Mo2SeTe3 (P3m1)
functional: optB88-vdW
remark: doubtful: it includes the strain energy of another functional's geometry
heat of formation: -0.3 eV per atom

RuCoNi2Ge4 (Pm)
functional: PBEsol
heat of formation: -0.3 eV per atom

SrTaP2Br (Ima2)
functional: PBE
remark: doubtful: it includes the strain energy of another functional's geometry
heat of formation: -0.8 eV per atom

LiAsO2 (P4mm)
functional: PBE
remark: doubtful: it includes the strain energy of another functional's geometry
heat of formation: -1.3 eV per atom

K2Na3Br5 (I4/mmm)
functional: PET-MAD-S 1.6 (machine-learned potential)
heat of formation: -2.0 eV per atom

Na2Zn2CS (P4mm)
functional: SevenNet-l3i5 (machine-learned potential)
heat of formation: -0.1 eV per atom

TiAgGa2 (P4/mmm)
functional: PET-OMat-S (machine-learned potential)
heat of formation: -0.3 eV per atom

HfWN2 (P-6m2)
functional: WC
remark: doubtful: it includes the strain energy of another functional's geometry
heat of formation: -1.3 eV per atom

Sn2Ge3S5 (C2/m)
functional: PBE+rVV10L
remark: doubtful: it includes the strain energy of another functional's geometry
heat of formation: -0.4 eV per atom

Zr3SnO8 (Immm)
functional: PBEsol
heat of formation: -3.0 eV per atom

CaMgOS (Cm)
functional: PBE
remark: doubtful: it includes the strain energy of another functional's geometry
heat of formation: -2.1 eV per atom

NbHf2MoC4 (Cmm2)
functional: LDA
heat of formation: -0.2 eV per atom

LiCoPO4 (Pnma)
functional: rev-vdW-DF2
heat of formation: -2.0 eV per atom

rutile HfO2 (P42/mnm)
functional: PBE
heat of formation: -3.4 eV per atom
experimental value: HfO2 (phase not stated): formation enthalpy = -1140 kJ/mol (298 K)

Co3NiAl4 (R3)
functional: PBE
heat of formation: -0.5 eV per atom

WNbS3Se (P3m1)
functional: optB88-vdW
heat of formation: -1.1 eV per atom

HfSn (Pm-3m)
functional: WC
remark: doubtful: it includes the strain energy of another functional's geometry
heat of formation: -0.1 eV per atom

Ni4GeSi3 (Cmc21)
functional: AM05
heat of formation: -0.6 eV per atom

Au2Se3 (Fdd2)
functional: WC
remark: doubtful: it includes the strain energy of another functional's geometry
heat of formation: 0.0 eV per atom

VZrTi2Si8 (Amm2)
functional: PET-MAD-S 1.6 (machine-learned potential)
heat of formation: -0.5 eV per atom

Hg2PBr (R3m)
functional: PBE+D3
remark: doubtful: it includes the strain energy of another functional's geometry
heat of formation: -0.1 eV per atom

α-Ge3N4
functional: PBE+D3
remark: doubtful: it includes the strain energy of another functional's geometry
heat of formation: -0.1 eV per atom
experimental value: Ge3N4 (phase not stated): formation enthalpy = -61.9 kJ/mol (298 K)

RhAl (P3m1)
functional: PBE
heat of formation: -0.4 eV per atom
experimental value: RhAl (Pm-3m): formation enthalpy = -212.7 kJ/mol, or -1.102 eV/atom (powder, direct synthesis calorimetry)

YGa2AlN4 (R3m)
functional: r2SCAN+SOC
remark: doubtful: it includes the strain energy of another functional's geometry
heat of formation: -0.8 eV per atom